DFT results

tetragonal Au2SmGe2 in I4/mmm
functional: DFT-r2SCAN
mean atomic volume: 20.1 Å³ per atom

orthorhombic Au3PtCs5 in Cmcm
functional: DFT-r2SCAN
mean atomic volume: 42.3 Å³ per atom

Pb3Te2Se in Imm2
functional: r²SCAN+rVV10
mean atomic volume: 32.7 Å³ per atom

rhombohedral RhFeO3 in R3c
functional: DFT-r2SCAN
mean atomic volume: 10.3 Å³ per atom

tetragonal VMgLiF6 in P4_2nm
functional: r²SCAN+U
mean atomic volume: 10.8 Å³ per atom

tetragonal CuZrGe2 in P4/nmm
functional: r²SCAN+rVV10
mean atomic volume: 16.3 Å³ per atom

rhombohedral Sc2O3 in R-3c, NSP calculation
functional: DFT-r2SCAN
mean atomic volume: 11.7 Å³ per atom
experiment: Sc2O3 (Ia-3): volume 11.80 Å³/atom (diffraction)

Na3Ni4O8 in P1
functional: r²SCAN+U
mean atomic volume: 10.2 Å³ per atom